Calculated properties

We ran GGA-PBEsol on LuIr in P63/mmc (+1.2% uniaxial strain along [0001]) and found that its volume is 21.1 Å³/atom. When unstrained LuIr (Pm-3m) is measured, the volume is 18.50 Å³/atom (diffraction).